Simulation summary

Calculations on Ta$_6$WMo [I4/mmm, #139] with EAM (force field) yield an elastic modulus C$_{44}$ of 96.64 GPa, a ν$_H$ of 0.333, a longitudinal acoustic velocity (polycrystalline average) of 4.378 km/s, an aggregate shear-wave velocity V$_S$ of 2.190 km/s and a Debye temperature Θ$_D$ from the average sound velocity of 282.6 K.
Calculations on CaPtZn$_2$ [R3m, #160] with PET-OMat-S (machine-learned potential) yield an elastic modulus C$_{44}$ of 15.85 GPa, a ν$_H$ of 0.342, a longitudinal acoustic velocity (polycrystalline average) of 3.465 km/s, an aggregate shear-wave velocity V$_S$ of 1.698 km/s and a Debye temperature Θ$_D$ from the average sound velocity of 205.5 K.
Calculations on TaPd$_9$In$_2$ [I4/mmm, #139] with MACE-MPA-0 (machine-learned potential) yield an elastic modulus C$_{44}$ of 79.93 GPa, a Γ-point frequency of the computational cell's topmost phonon branch of 212.2 1/cm, a ν$_H$ of 0.319, a longitudinal acoustic velocity (polycrystalline average) of 4.594 km/s, an aggregate shear-wave velocity V$_S$ of 2.370 km/s and a Debye temperature Θ$_D$ from the average sound velocity of 312.1 K.
With MACE-MPA-0 (machine-learned potential), we obtain for La$_2$TeH$_4$ [R$\bar{3}$m, #166] an elastic modulus C$_{44}$ of 25.77 GPa and a ν$_H$ of 0.231.
Calculations on Sr2CaMg3 [P4/mmm] with MACE-MPA-0 (machine-learned potential) yield an elastic modulus C$_{44}$ of 20.65 GPa, a ν$_H$ of 0.228, a longitudinal acoustic velocity (polycrystalline average) of 4.137 km/s, an aggregate shear-wave velocity V$_S$ of 2.455 km/s and a Debye temperature Θ$_D$ from the average sound velocity of 248.1 K.
Calculations on Zr$_4$TiN$_5$ [R$\bar{3}$m, #166] with PET-OMat-S (machine-learned potential) yield an elastic modulus C$_{44}$ of 160.2 GPa and a ν$_H$ of 0.263.
Calculations on BeCdZnTe3 [P3m1] with PET-MAD-S 1.6 (machine-learned potential) yield an elastic modulus C$_{44}$ of 19.15 GPa, a ν$_H$ of 0.293, a longitudinal acoustic velocity (polycrystalline average) of 3.668 km/s, an aggregate shear-wave velocity V$_S$ of 1.984 km/s and a Debye temperature Θ$_D$ from the average sound velocity of 215.5 K.
Calculations on V$_4$Pt [R$\bar{3}$m, #166] with PET-MAD-S 1.6 (machine-learned potential) yield an elastic modulus C$_{44}$ of 75.46 GPa, a ν$_H$ of 0.344, a longitudinal acoustic velocity (polycrystalline average) of 5.338 km/s, an aggregate shear-wave velocity V$_S$ of 2.605 km/s and a Debye temperature Θ$_D$ from the average sound velocity of 365.9 K.
Calculations on Cd4Al3GaAs4S4 [R3m] with SevenNet-0 (machine-learned potential) yield an elastic modulus C$_{44}$ of 12.67 GPa, a Γ-point frequency of the computational cell's topmost phonon branch of 363.0 1/cm, a formation energy referenced to the R3m phases of CdGaAsS and CdAlAsS of -1.882 meV/atom, a ν$_H$ of 0.349, a longitudinal acoustic velocity (polycrystalline average) of 4.259 km/s and an aggregate shear-wave velocity V$_S$ of 2.049 km/s.
Calculations on CaAg$_2$GeSi [I4mm, #107] with SevenNet-l3i5 (machine-learned potential) yield an elastic modulus C$_{44}$ of 23.93 GPa, a ν$_H$ of 0.353, a longitudinal acoustic velocity (polycrystalline average) of 4.154 km/s, an aggregate shear-wave velocity V$_S$ of 1.980 km/s and a Debye temperature Θ$_D$ from the average sound velocity of 243.6 K.
With MACE-MPA-0 (machine-learned potential), we obtain for Mg$_5$Au$_4$Ge [P4/mmm, #123] an elastic modulus C$_{44}$ of 34.52 GPa, a ν$_H$ of 0.349, a longitudinal acoustic velocity (polycrystalline average) of 3.278 km/s, an aggregate shear-wave velocity V$_S$ of 1.579 km/s and a Debye temperature Θ$_D$ from the average sound velocity of 200.8 K.
Calculations on wurtzite zinc monoxide with PBEsol yield an elastic modulus C$_{44}$ of 36.03 GPa, a ν$_H$ of 0.373, a longitudinal acoustic velocity (polycrystalline average) of 5.884 km/s, an aggregate shear-wave velocity V$_S$ of 2.651 km/s and a Debye temperature Θ$_D$ from the average sound velocity of 391.2 K. Experimentally, it has a C44 of 42.5 GPa (at room temperature, on a single crystal), a Poisson's ratio of 0.35 (wurtzite, single crystal, average computed from measured stiffnesses), a longitudinal speed of sound of 6400 m/s (hexagonal, point group 6mm, single crystal, extensional mode), a transverse speed of sound of 2.945 km/s (300 K) and a Debye temperature of 416 K.